| Crystal | Space group | Case | Theory | Result | experiment |
|---|---|---|---|---|---|
| germanium ditelluride | I4̄2d | T = 300 K | r²SCAN+rVV10 | κph 1.3 W/(m K); lattice contribution to thermal conductivity in the isotopically pure limit 1.3 W/(m K); lattice thermal conductivity including grain-boundary scattering (100 nm grains) 1.0 W/(m K); lattice thermal diffusivity 1.1 mm²/s; constant-volume volumetric heat capacity ρc_v 1.18 MJ/(m³ K); heat-capacity-weighted phonon–phonon linewidth in per cent of frequency 1.6 | - |
| calcite-type InBO3 | R-3c | at 600 K | r2SCAN meta-GGA | phonon thermal conductivity along the a axis 7.8 W/(m K); κ_lat (b axis) 7.8 W/(m K); κ_lat (c axis) 7.6 W/(m K) | - |
| ScAlCO | P6₃mc | T = 600 K | r2SCAN meta-GGA | κph 12 W/(m K); lattice contribution to thermal conductivity in the isotopically pure limit 12 W/(m K); lattice thermal conductivity including grain-boundary scattering (100 nm grains) 8.3 W/(m K); lattice thermal diffusivity 3.6 mm²/s; constant-volume volumetric heat capacity ρc_v 3.24 MJ/(m³ K); heat-capacity-weighted phonon–phonon linewidth in per cent of frequency 2.3 | - |
| Be₂Sn₂AsP₃ | C2 | T = 600 K | r2SCAN meta-GGA | phonon thermal conductivity along the a axis 11 W/(m K); κ_lat (b axis) 12 W/(m K); κ_lat (c axis) 12 W/(m K) | - |
| RbSc₅Te₈ | C2/m | T = 600 K | r²SCAN+rVV10 | phonon thermal conductivity along the a axis 0.48 W/(m K); κ_lat (b axis) 0.86 W/(m K); κ_lat (c axis) 0.42 W/(m K) | - |
| 2H-molybdenum ditelluride | - | T = 300 K | r²SCAN+rVV10 | phonon thermal conductivity along the a axis 26 W/(m K); κ_lat (b axis) 26 W/(m K); κ_lat (c axis) 2.4 W/(m K) | thermal conductivity = 19 W/(m K) (single crystal, in the basal plane, 300 K, beam-offset TDTR), thermal conductivity = 2.5 W/(m K) (single crystal, along c, 300 K, TDTR) |
| zinc oxide | P6₃mc | T = 300 K | r2SCAN meta-GGA | phonon thermal conductivity along the a axis 37 W/(m K); κ_lat (b axis) 37 W/(m K); κ_lat (c axis) 37 W/(m K) | ZnO (wurtzite, P63mc): thermal conductivity = 60 W/(m K) (in the basal plane), thermal conductivity = 69 W/(m K) (along c) |
| Y6PdBr10 | P-1 | at 600 K | r²SCAN+rVV10 | κph 0.49 W/(m K); lattice contribution to thermal conductivity in the isotopically pure limit 0.49 W/(m K); lattice thermal conductivity including grain-boundary scattering (100 nm grains) 0.44 W/(m K); lattice thermal diffusivity 0.37 mm²/s; constant-volume volumetric heat capacity ρc_v 1.33 MJ/(m³ K); heat-capacity-weighted phonon–phonon linewidth in per cent of frequency 7.0 | - |
| geikielite (magnesium titanate) | R3̄ | T = 300 K | r2SCAN meta-GGA | κph 12 W/(m K); lattice contribution to thermal conductivity in the isotopically pure limit 12 W/(m K); lattice thermal conductivity including grain-boundary scattering (100 nm grains) 7.6 W/(m K); lattice thermal diffusivity 4.1 mm²/s; constant-volume volumetric heat capacity ρc_v 2.95 MJ/(m³ K); heat-capacity-weighted phonon–phonon linewidth in per cent of frequency 1.8 | thermal conductivity = 7.53 W/(m K) (commercial dielectric ceramic grade) |
| LaHICl | P6₃mc | T = 300 K | r²SCAN+rVV10 | κph 5.6 W/(m K); lattice contribution to thermal conductivity in the isotopically pure limit 5.7 W/(m K); lattice thermal conductivity including grain-boundary scattering (100 nm grains) 3.7 W/(m K); lattice thermal diffusivity 4.5 mm²/s; constant-volume volumetric heat capacity ρc_v 1.25 MJ/(m³ K); heat-capacity-weighted phonon–phonon linewidth in per cent of frequency 1.1 | - |
| magnesium tantalate | Pbcn | T = 300 K | r2SCAN meta-GGA | κph 6.7 W/(m K); lattice contribution to thermal conductivity in the isotopically pure limit 6.8 W/(m K); lattice thermal conductivity including grain-boundary scattering (100 nm grains) 4.3 W/(m K); lattice thermal diffusivity 2.5 mm²/s; constant-volume volumetric heat capacity ρc_v 2.69 MJ/(m³ K); heat-capacity-weighted phonon–phonon linewidth in per cent of frequency 1.4 | - |
| MgGa₂SiN₄ | I4̄2m | T = 600 K | r2SCAN meta-GGA | κph 36 W/(m K); lattice contribution to thermal conductivity in the isotopically pure limit 37 W/(m K); lattice thermal conductivity including grain-boundary scattering (100 nm grains) 17 W/(m K); lattice thermal diffusivity 11 mm²/s; constant-volume volumetric heat capacity ρc_v 3.34 MJ/(m³ K); heat-capacity-weighted phonon–phonon linewidth in per cent of frequency 0.90 | - |